Crystal, Symmetry, System, Functional, Remark, Result, measured
Fe2PbO4 spinel, -, -, MS2, not the ground state, density of states within about 0.4 eV of the Fermi energy 0.646 states/eV per atom; degree of spin polarisation around EF -79.36 %; largest single-site spin moment (m_max) 0.871 Bohr magnetons, -
TaGe, Fm-3m, -, DFT (LDA), -, average volume per atom 17.2 Å³/atom, -
La2AsSe, R-3m, -, OFR2, -, average volume per atom 28.1 Å³/atom, -
MgZr2Ga, P4/mmm, -, DFT-PBEsol, -, "c-axis resistivity–mean free path product 21.23 10⁻¹⁶ Ω m²; νH 0.289; polycrystalline longitudinal elastic wave velocity vl 5.108 km/s; speed of sound (shear waves, polycrystal) 2.784 km/s; θD from elastic constants 344.4 K", -
La2PAs, R-3m, -, DFT-PBEsol, -, average volume per atom 27.6 Å³/atom, -
NbSi2 (niobium disilicide), Cmcm, -, LDA+SOC, -, theoretical electronic band gap 0.00 eV, "NbSi2 (P6222): band gap = 0 eV (a metal, no gap)"
β1-Mg3Nd, -, -, MACE-MPA-0 (machine-learned potential), -, average volume per atom 25.2 Å³/atom, volume = 25.23 Å³/atom (diffraction)
Y3Co2Ga, P4/mmm, -2.25% biaxial strain in the (001) plane, r2SCAN+rVV10, -, density of states within about 0.2 eV of the Fermi energy 0.483 states/eV per atom; degree of spin polarisation around EF -4.14 %; largest single-site spin moment (m_max) 1.454 Bohr magnetons, -
PbBiO2F, P2_1/m, -0.75% [001] uniaxial strain, DFT-PBEsol, -, theoretical lowest direct bandgap 2.438 eV, -
Rh3Zn, P4/mmm, at the lattice parameters of Cu3Zn, HSE12, -, density of states within about 0.2 eV of the Fermi energy 0.460 states/eV per atom; average electron speed at the Fermi level 6.135 10⁵ m/s, -
MgTe (magnesium telluride), Fm-3m, -, B1WC, -, theoretical lowest direct bandgap 3.067 eV, MgTe (F-43m): band gap = 3.6 eV
PdCo2Sn4, R-3m, -, DFT-r2SCAN, -, minimum optical phonon frequency ω_min at the Γ point (imaginary modes negative) 91.38 cm^-1, -
Fr4ZnP2, R-3m, -, HISS+SOC, -, minimum optical phonon frequency ω_min at the Γ point (imaginary modes negative) 27.26 cm^-1, -
CoAlRuCu, I4/mmm, -, DFT-r2SCAN, -, formation enthalpy -0.17 eV atom⁻¹, -
Sr2ThCu2S5, C2/m, -, SG4, -, "speed of sound (shear waves, polycrystal) 2.340 km/s; θD from elastic constants 279.4 K", -
AgBrCl, P21/m, "+2% uniaxial strain along [010], other dimensions held", GFN1-xTB (tight binding), doubtful: it relaxed to a cell whose proportions differ from the given one's by over 8%; without LO-TO splitting, maximum zone-center phonon frequency (no LO-TO splitting) 201 cm^-1, -
CaF2-type cobalt disilicide, -, -, optB88-vdW, -, average volume per atom 12.9 Å³/atom, volume = 12.87 Å³/atom (diffraction)
MoNiAl2, Fm-3m, "(001) biaxial strain, ε∥ = +3%, ε⊥ = 0", HSE03, -, density of states within about 0.2 eV of the Fermi energy 0.745 states/eV per atom; average electron speed at the Fermi level 4.536 10⁵ m/s; direction-averaged in-plane stress σip (positive for tension) 9.909 GPa, -
BF2, P2_1/c, under 2 GPa, optB86b-vdW, -, theoretical lowest direct bandgap 4.913 eV, -
Co4Al3GaGe4, I4mm, -, DFT-PBEsol, -, "speed of sound (shear waves, polycrystal) 3.261 km/s; θD from elastic constants 449.7 K", -
Mg4Ga2AsPN8, Pm, -, r2SCAN+D4+SOC, -, average volume per atom 11.3 Å³/atom, -
Nb2AuC, P6_3/mmc, -, DFT-r2SCAN, -, formation enthalpy -0.50 eV atom⁻¹, -
BaPtO3 (barium platinate), Cmcm, -, DFT-r2SCAN, -, ρ_calc 9.204 g cm⁻³; mean NN distance 2.173 Å; unit-cell parameter a 3.269 Å; lattice constant b 10.83 Å; lattice parameter c 7.756 Å; average of the 8 shortest interatomic distances from the Ba site 2.695 Å, -
TiVC, I-42d, -, DFT-HSE06, -, formation enthalpy -0.68 eV atom⁻¹, -
Ta2Si, I4/mcm, -, r2SCAN-L, -, average volume per atom 16.1 Å³/atom, -
Cs2CdGeS4, I-4, -, DFT-r2SCAN, -, hole effective mass (harmonic mean over directions) 1.749 mₑ, -
MgHgTe2, Pmn2_1, -, DFT (LDA), -, hole effective mass (harmonic mean over directions) 0.077 mₑ; Voigt–Reuss–Hill shear modulus 13.96 GPa; polycrystalline Young's modulus (Hill) 37.41 GPa; νH 0.340; polycrystalline longitudinal elastic wave velocity vl 2.946 km/s, -
Ga2SeTe2, Imm2, -, DFT-r2SCAN, -, static εr 11.4, -
AgBiS2 (silver bismuth sulfide), P-4m2, at the lattice parameters of AgInS2, CAM-B3LYP, -, theoretical lowest direct bandgap 3.278 eV, -
GeSi7, Cmm2, -, DFT-PBEsol, doubtful: the gap is so narrow that the bands may be crossed or inverted, theoretical lowest direct bandgap 0.276 eV, -
Ti2MnTl, P4/mmm, -, BEEF-vdW, -, density of states within about 0.4 eV of the Fermi energy 0.738 states/eV per atom, -
YTi2Al6, P6/mmm, -, HISS, -, theoretical electronic band gap 0.00 eV, -